Within r²SCAN, samarium orthovanadate (I4$_1$/amd, tetragonal) is found to have a volume of 14.0 Å³/atom. Measurements on it find a volume of 13.89 Å³/atom (diffraction). TlYTe$_2$ (R$\bar{3}$m, rhombohedral) was studied in r²SCAN, where its volume equals 35.0 Å³/atom. Within r²SCAN, Li$_2$Mg$_2$Hg$_5$Cd (P4/mmm, tetragonal) is found to have a net magnetization of 0.00 μ_B/atom. MgZn(OH)4 (P-3m1) was studied in HSE06+D3, where its volume equals 7.8 Å³/atom.